LaOCl (space group P4/nmm) by revPBE (remark: doubtful) -> directional harmonic mean hole mass ⟨1/m_h*⟩⁻¹ 1.081 m0
MgCdHgSe3 (space group P3m1) by r2SCAN (remark: without LO-TO splitting) -> maximum zone-center phonon frequency (no LO-TO splitting) 288 1/cm
rocksalt InN (space group Fm-3m) by r2SCAN+SOC -> mean atomic volume 12.6 Å3/atom [measured: InN (P63mc): volume = 15.39 Å³/atom (diffraction)]
MoAl (space group Cmmm) by PET-OMAD-S (machine-learned potential) -> E_f -0.13 eV per atom
Ag2BrI (space group R3m) by GFN1-xTB (tight binding) -> lowest ω_opt(Γ) (< 0 if imaginary) 28.52 1/cm
Mg2OsH6 (space group Fm-3m) by PBEsol -> unit cell dimension a 6.613 angstrom, D_calc 5.625 g/cc, avg. NN distance r_NN 1.838 angstrom, minimum first-shell coordination distance d_min of Mg 2.338 angstrom, d_max from Mg to its first coordination shell 2.338 angstrom [measured: a = 6.683 Å (K2PtCl6 type, powder, X-ray and neutron diffraction)]
MnB4 (space group Immm), ferromagnetic configuration by PBE -> average DOS within approximately ±0.4 eV of the Fermi level 0.168 states/eV per atom, spin polarisation in the vicinity of the Fermi level -6.38 %, largest on-site spin moment 0.558 μ_B
α-CsPbBr3, under +1.5% shear between [001] and [110] by PBE -> directional harmonic mean hole mass ⟨1/m_h*⟩⁻¹ 0.181 m0, elastic strain energy 0.133 meV per atom, shear component of the stress tensor 0.064 GPa [measured: unstrained CsPbBr3 (Pnma): hole mass = 0.24 m_e (single crystal, angle-resolved photoelectron spectroscopy)]
Fe12Pt3Pd (space group I4/mmm) by EAM (force field) -> elastic constant C44 83.84 GPa, isotropic Poisson ratio (VRH) 0.379, speed of sound (longitudinal, polycrystalline) 4.193 km s⁻¹, polycrystalline transverse sound velocity 1.852 km s⁻¹, θ_D^el 271.0 K
WSSe, 2D slab, both in-plane lattice constants changed by +1.6% by GFN1-xTB (tight binding) -> m_e* 0.40 m0
FeCo3Se8 (space group R-3) by PBE -> calculated electronic band gap 0.00 eV
Ta2Ag (space group P-3m1) by PBEsol+SOC -> average DOS within approximately ±0.2 eV of the Fermi level 0.780 states/eV per atom, mean Fermi velocity ⟨v_F⟩ 4.608 10⁵ m/s
Pb2Hf2N3F3 (space group Pmmm), under 4 GPa pressure by PET-OMat-S (machine-learned potential) -> mean atomic volume 14.6 Å3/atom
VFeO3 (space group R32) by PBEsol -> average DOS within approximately ±0.2 eV of the Fermi level 0.893 states/eV per atom, spin polarisation in the vicinity of the Fermi level 2.19 %, largest on-site spin moment 3.387 μ_B
MgPbAs2 (space group P3m1) by SCAN -> average DOS within approximately ±0.2 eV of the Fermi level 0.092 states/eV per atom
ZnAl (space group Pm-3m) by r2SCAN -> average DOS within approximately ±0.2 eV of the Fermi level 0.327 states/eV per atom, mean Fermi velocity ⟨v_F⟩ 17.34 10⁵ m/s